Computed values

Cu₂AgAsS₄ (space group I4̄2m, No. 121), neutral sulfur antisite on the arsenic site (S_As), 40-atom cell, from the pure elements
functional: DFT-r2SCAN
formation energy E_f: 2.24 eV

GeSi₂ (space group P2₁/m, No. 11), (100) surface plane, 11.0 Å film, hydrogen-capped
functional: DFT-HSE06
VBM depth below vacuum: 5.25 eV

Ir₄MgSr₂Sb₃ (space group P4̄m2, No. 115), neutral interstitial magnesium (Mgᵢ), 30-atom cell
functional: r2SCAN+SOC
electronic density of states near the Fermi level (within about 0.4 eV): 0.435 states/eV per atom

Al₆P₂As₃Sb (space group P3m1, No. 156), tin on the arsenic site (Sn_As) (site 3 of 3), 1 in 9
functional: DFT-r2SCAN
remark: doubtful
total magnetic moment per cell: 0.250 Bohr magnetons
largest atomic spin magnetic moment: 0.037 Bohr magnetons

Sc₃Y₄ (space group I4/mmm, No. 139)
functional: DFT-HSE06
calculated E_gap: 0.00 eV

CdPb₅S₃Se₃ (space group Pmm2, No. 25), neutral lead vacancy (V_Pb) (site 4 of 5), 24-atom cell, from the pure elements
functional: PET-OMAD-S (machine-learned potential)
formation energy E_f: 1.96 eV

BiAg₃Au₄ (space group Pmma, No. 51)
functional: HSE12s
remark: doubtful
electronic density of states near the Fermi level (within about 0.4 eV): 0.235 states/eV per atom

La2Ga2Te2SeS (space group Pm)
functional: DFT-PBEsol
incompressibility: 57 GPa

Sn₂Ge₃SeTe₄ (space group Imm2, No. 44), (100) surface plane, 8.4 Å film
functional: DFT-r2SCAN
average distance from each atom to its closest neighbor: 2.797 angstrom
height difference between the highest and lowest nuclei in the film: 6.771 angstrom
shortest interatomic distance: 2.614 angstrom

MoSi2-type PdTi₂, cadmium on the palladium site (Cd_Pd), 1 in 9
functional: OFR2
electronic density of states near the Fermi level (within about 0.4 eV): 0.765 states/eV per atom

In₂RhIr (space group Fm3̄m, No. 225), (110) surface plane, 4.5 Å film
functional: DFT-HSE06
remark: doubtful
electronic density of states near the Fermi level (within about 0.2 eV): 0.506 states/eV per atom

MnC₂O₆ (space group R3̄, No. 148), sheet, 1 layer
functional: HISS
conduction-band effective mass: 5.51 m_0

In₇ScN₈ (space group C2/m, No. 12), arsenic on the nitrogen site (As_N) (site 1 of 4), 1 in 16
functional: DFT-PBEsol
energy of substitution: 2.90 eV

TlCsSe₂ (space group I4/mcm, No. 140)
functional: DFT-PBEsol
ΔHf: -0.66 eV atom⁻¹

ZnNiRh₄ (space group C2/m, No. 12)
functional: DFT-PBEsol
calculated E_gap: 0.00 eV

NiPt₆Fe₂ (space group Fmmm, No. 69)
functional: DFT-HSE06
calculated E_gap: 0.00 eV

Al₂CuNi₃Hf₂ (space group P3m1, No. 156)
functional: r2SCAN+SOC
electronic density of states near the Fermi level (within about 0.4 eV): 0.453 states/eV per atom

Ca2MgNi2 (space group Immm), (100) surface, 8.3 Å film
functional: DFT-HSE06
remark: doubtful: it includes the strain energy of another functional's geometry
surface energy γ: 0.89 J/m^2

alpha-ZrNCl (space group Pmmn), sheet, 3 layers
functional: HSE06+D3(BJ)
calculated Eg (direct): 2.913 eV
directionally averaged hole effective mass (harmonic mean): 0.461 m_0
experiment: bulk ZrNCl (R-3m): smallest direct gap 3.4 eV (at an unstated temperature, by optical absorption)

rock-salt VN (space group Fm3̄m, No. 225)
functional: DFT-r2SCAN
volume per atom: 8.7 Å³/atom
experiment: volume 8.77 Å³/atom (diffraction)

RbLiH2BrCl3 (space group P1)
functional: DFT-HSE06
volume per atom: 25.6 Å³/atom

Sr₃Si₅ (space group P31m, No. 157), tin on the silicon site (Sn_Si) (8-fold site), 1 in 15
functional: DFT-HSE06
electronic density of states near the Fermi level (within about 0.4 eV): 0.258 states/eV per atom

Zn₅Au₂Ir (space group C2/m, No. 12), neutral zinc antisite on the gold site (Zn_Au), 32-atom cell
functional: DFT-PBEsol
electronic density of states near the Fermi level (within about 0.4 eV): 0.292 states/eV per atom

Sn₂Pd₂La (space group C2/m, No. 12), (010) surface plane, 13.6 Å film
functional: DFT-r2SCAN
electronic density of states near the Fermi level (within about 0.2 eV): 0.530 states/eV per atom